Simulation summary

- sodium lanthanum titanate (P4/mmm): DFT-PBEsol mean atomic volume 11.6 Å³ per atom
- Ru₅Co₇ (P3m1): PET-OMat-S (machine-learned potential) lowest zone-center optical phonon frequency (negative if imaginary) 41.33 cm-1
- LaAgSb (P6₃/mmc): DFT-PBEsol mean atomic volume 26.0 Å³ per atom
- C₁₀H₂F₄O₂S (P-1), external pressure of 4 GPa: HSE06+D3(BJ) mean atomic volume 9.9 Å³ per atom; vs experiment: C10H2F4O2S (P-1) at ambient pressure: volume 11.88 Å³/atom (120 K, diffraction)
- IrSeF (P3m1): DFT (LDA) calculated E_gap 0.84 eV
- Sr₂ScPt₄Ga₃ (P-4m2): SevenNet-l3i5 (machine-learned potential) stiffness matrix element C44 22.52 GPa, Poisson's ratio (Hill) 0.406, longitudinal wave speed c_L in a polycrystal 3.527 km/s, polycrystalline transverse sound velocity 1.402 km/s, elastic Debye temperature θ_D 171.7 K
- ScCu₃AlO₆ (R3m): DFT (r2SCAN) magnetic moment per atom 0.27 μB/atom
- NaLi₂CrF₆ (R-3): hybrid DFT (HSE06) calculated E_gap 6.00 eV
- KRuO₃ (Pm-3m): DFT (r2SCAN) mean atomic volume 11.6 Å³ per atom
- CaCo₃CuB (P6/mmm), ε_biax = +1.5% in the (0001) plane: DFT (r2SCAN) calculated E_gap 0.00 eV
- Mg₆SnSiNF (F-43m), uniaxially strained by -2.4% along [111]: DFT (r2SCAN) cell length a 8.652 Å, theoretical density 3.341 g cm⁻³, ⟨d_NN⟩ 2.285 Å, shortest bond length from Mg to its first coordination sphere 2.080 Å, longest Mg–neighbour distance in the first coordination sphere 2.254 Å, mean ε_trans 0.569 %
- CoAl3 (P63/mmc), +2.25% uniaxial strain along [0001]: rMS-RPBEl density of states N(E) averaged over approximately E_F ± 0.2 eV 0.227 states/eV per atom, strain energy per atom 5.716 meV atom⁻¹, σ_uniaxial (tensile > 0) 5.750 GPa